DFT results

| Compound | Space group | Case | Functional | Remark | Result | measured |
|---|---|---|---|---|---|---|
| cesium rubidium tantalum selenide (CsRb₂TaSe₄) | I4̄2m | - | optB88-vdW | - | hole mass (harmonic mean over directions) 1.220 m_e | - |
| potassium lead mercury chloride (K₂PbHgCl₆) | R3 | - | PET-MAD-S 1.6 (machine-learned potential) | - | formation energy -1.55 eV/atom | - |
| magnesium mercury sulfide (MgHgS₂) | R3m | - | DFT (r2SCAN) | - | hole mass (harmonic mean over directions) 0.352 m_e | - |
| cesium lanthanum telluride (CsLaTe₂) | R3m | -1.2% uniaxial strain along [11-20] | DFT (PBEsol) | - | energy relative to the unstrained cell 0.702 meV/atom; uniaxial stress, positive in tension -0.385 GPa | - |
| intermetallic TaVCu₆Zn₄ | I4/mmm | - | MACE-MPA-0 (machine-learned potential) | - | formation energy -0.02 eV/atom | - |
| magnesium zinc oxide (Mg₃ZnO₄) | P4/mmm | - | PBEsol+D3 | - | energy relative to the Pm-3m structure 2.27 meV/atom | - |
| barium strontium bismuth bromide (BaSrBiBr) | R3̄m | - | DFT (r2SCAN) | - | formation energy -1.71 eV/atom | - |
| MgSc2GeN4 | I-42m | - | PET-OMat-S+D3(BJ) (machine-learned potential) | - | bulk modulus 143 GPa | - |
| indium aluminum telluride (InAlTe₂) | Cc | - | PET-OMAD-S (machine-learned potential) | - | bulk modulus 21 GPa | - |
| Zn₂SeTe | I4̄2d | - | DFT (PBEsol) | - | elastic Debye temperature 246.4 K | - |
| B2 VRu | - | - | DFT (PBEsol) | - | bulk modulus 277 GPa | - |
| MgAgSb | F-43m | - | DFT (r2SCAN) | - | bulk modulus 66 GPa | - |
| strontium silver copper germanide (SrAgCuGe₂) | I4̄m2 | - | DFT (PBEsol) | - | volume 19.5 Å³/atom | - |
| cesium lithium mercury selenide (CsLiHgSe₂) | I4̄m2 | - | PBEsol+D3(BJ) | - | electron effective mass 0.14 m_e | - |
| barium arsenide (BaAs₃) | P2₁/c | - | DFT (PBEsol) | - | highest zone-centre vibration of the computed cell 253.5 cm⁻¹ | - |
| BeSe | P4/nmm | -1% uniaxial strain along [100] | GFN1-xTB (tight binding) | without LO-TO splitting | highest zone-center phonon 509 cm-1 | BeSe (F-43m): highest zone-centre phonon 501 cm⁻¹ (film, Raman scattering) |
| intermetallic AgAl₇ | P4/mmm | - | DFT (PBEsol) | - | bulk modulus 87 GPa | - |
| MgO | P42/mnm | -0.5% uniaxial strain along [110] | rigid-ion Morse (force field) | - | energy relative to the unstrained cell 0.079 meV/atom; uniaxial stress, positive in tension -0.396 GPa | - |
| intermetallic Ta₂AgAl₅ | P4/mmm | - | r2SCAN+rVV10+SOC | - | density of states within about 0.2 eV of the Fermi level 0.520 states/eV per atom | - |
| rubidium magnesium cesium fluoride (RbMgCsF₄) | I4mm | on the lattice of RbMgTlF4 | DFT (r2SCAN) | - | static dielectric constant 5.6 | - |
| scandium gallium aluminum nitride (ScGaAl₂N₄) | R3m | +2.25% biaxial strain in the (0001) plane | DFT (LDA) | - | energy relative to the unstrained cell 13.83 meV/atom; mean in-plane stress, positive in tension 8.512 GPa | - |
| sodium lithium tantalum sulfide (NaLiTa₂S₄) | P3̄m1 | - | mBEEF | - | computed smallest direct gap 1.736 eV | - |
| zirconium tantalum tin telluride (ZrTaSnTe₆) | P3m1 | - | HSE06+D3(BJ) | - | bulk modulus 42 GPa | - |
| intermetallic SrMgIn₂ | Fm3̄m | - | DFT (PBEsol) | - | bulk modulus 37 GPa | - |